Simulation summary

| formula | symmetry | expt. | method | result |
|---|---|---|---|---|
| CdZn3Se4 | I-42m | CdZn3Se4 (alloy, F-43m): band gap 2.46 eV (film, 15 K, photoluminescence) | DD-r2SCANH | theoretical VBM–CBM gap 2.41 eV |
| ordered Sr0.5Ca0.5La2O4 | Amm2 | - | PBEsol | enthalpy of formation -3.24 eV/atom |